Simulation summary

BaGa2Si2 (Cmcm), (110) surface, 11.9 Å film; DFT-LDA (remark: doubtful: it includes the strain energy of another functional's geometry); surface energy σ: 0.97 J/m2
Ir21Al2Cd (Immm, no. 71); PET-MAD-S 1.6 (machine-learned potential); formation energy: -0.10 eV/atom
Zr2S3 (R-3, no. 148); GGA-PBEsol; electronic density of states near the Fermi level (within about 0.2 eV): 0.409 states/eV per atom
SrAu11Cu (P-1); vdW-DF3-opt2 (remark: doubtful); electronic density of states near the Fermi level (within about 0.4 eV): 0.258 states/eV per atom
MgHgTe2 (Pmn2_1, no. 31); GGA-PBEsol (remark: doubtful); εs: 15.3
Mg4Ag5Bi (P4/mmm, no. 123); HISS; electronic density of states near the Fermi level (within about 0.2 eV): 0.293 states/eV per atom
Tl5Te3 (I4/mcm, no. 140), S_{Te} (10-fold site), 1/12 substitution; GGA-PBEsol; electronic density of states near the Fermi level (within about 0.4 eV): 0.355 states/eV per atom
La6GeSe5 (010) (C2/m, no. 12), film 6.4 angstroms in thickness; HSE (remark: doubtful: it includes the strain energy of another functional's geometry); surface energy σ: 0.80 J/m2
MgYAg (P-62m, no. 189); WC (remark: doubtful: it includes the strain energy of another functional's geometry); formation energy: -0.31 eV/atom
AgCu3 (11-20) (R-3m, no. 166), film 4.0 angstroms in thickness; r²SCAN; mean distance to the closest neighbouring atom: 2.461 Å; extent of the slab's atomic coordinates along the surface normal: 2.976 Å; smallest interatomic separation: 2.328 Å
B2 BeCu (110), film 3.8 angstroms in thickness; DFT-LDA; work function Φ: 5.16 eV
LaRu (11-20) (P6_3/mmc, no. 194), film 7.3 angstroms in thickness; SOGGA (remark: doubtful: it includes the strain energy of another functional's geometry); surface energy σ: 1.28 J/m2
ZnO (P3m1), Ga substituting for Zn (site 6 of 6), 1 in 18; GGA-PBEsol; substitution energy: -0.35 eV
BaAu2InBi (I-4m2), Cd substituting for In, 1 in 5; optB88-vdW (remark: doubtful: it includes the strain energy of another functional's geometry); substitution energy: 0.07 eV
Ca4FeO5 (110) (I4/m, no. 87), film 10.4 angstroms in thickness; r²SCAN+rVV10; electronic density of states near the Fermi level (within about 0.2 eV): 0.155 states/eV per atom; spin polarization near EF: -59.82 %
CaBiO2I (110) (Cmcm, no. 63), film 10.5 angstroms in thickness; GGA-PBEsol; CBM depth below vacuum: 2.23 eV
SrSc2In3 (101) (P4/mmm, no. 123), film 13.8 angstroms in thickness; HSE; computed energy gap: 0.00 eV
Sn2PtS3Se3 (P3m1), Ga substituting for Sn (site 1 of 2), 25% Ga; r²SCAN+D3(BJ); computed E_gap (HOMO-LUMO): 0.000 eV
BaPt4Si4 (100) (I4/m, no. 87), film 16.9 angstroms in thickness; r²SCAN+SOC; work function Φ: 4.23 eV
Zn2SSe (Cm), P substituting for S (site 1 of 3), 1 in 9; GGA-PBEsol; computed largest gap near EF: 1.354 eV; computed E_gap (HOMO-LUMO): 0.000 eV
Ca2Ir4Ga3Al (P-4m2, no. 115), In_{Ga} (4-fold site), 1/12 substitution; HSE; electronic density of states near the Fermi level (within about 0.4 eV): 0.305 states/eV per atom
Ba3In2O6 (I4/mmm, no. 139), Tl_{In}, 1/6 substitution; vdW-DF3-opt2; computed largest gap near EF: 0.388 eV; computed E_gap (HOMO-LUMO): 0.388 eV [experiment: undoped Ba3In2O6 (tetragonal, I4/mmm): band gap = 2.8 eV (powder)]
Pb6S2Te3Se (C2, no. 5); evGW0@r²SCAN; computed energy gap: 0.78 eV
copper zinc germanium selenide (Fmm2, no. 42); r²SCAN; cell volume per atom: 21.8 A^3/atom [experiment: Cu2ZnGeSe4 (I-42m): volume = 21.73 Å³/atom (diffraction)]